Compound  Space group  Method  Volume [Å³ per atom]  observed
Pd2BiTe  P-6m2, no. 187  r2SCAN  22.2  -
C24H32CuN8O4S2  P-1, no. 2  r²SCAN+rVV10  9.3  -
Ti3Ir2Au  P4/mmm, no. 123  r2SCAN  15.6  -
BaGaN  C2/m  r2SCAN  23.6  -
Cs2MnO4  Cc, no. 9  r²SCAN+U  21.4  Cs2MnO4 (Pnma): volume 20.99 Å³/atom (diffraction)
NbFeB  P-62m, no. 189  r2SCAN  11.1  volume 11.22 Å³/atom (diffraction)
Ti2FeRhSb2  R3m, no. 160  r2SCAN  18.4  -
LaYZnIn  F-43m  r2SCAN  27.0  -
Rb2NaMgBr5  Cmc2_1, no. 36  r²SCAN+rVV10  32.1  -
Mg2Ru2As  P4/mbm, no. 127  r2SCAN  16.6  -
LaCo2Sn2  C2/m, no. 12  r2SCAN  21.1  -
KNF6  R-3m, no. 166  r2SCAN  12.7  -
Ca3Pt4Ge4  Immm, no. 71  r2SCAN  20.3  -
LaFeCoSi2  I-4m2, no. 119  r2SCAN  16.4  -
Mg3In2S6  P3m1  r²SCAN+rVV10  23.0  -
BaCu(SeO4)2  P-1  r2SCAN  13.8  -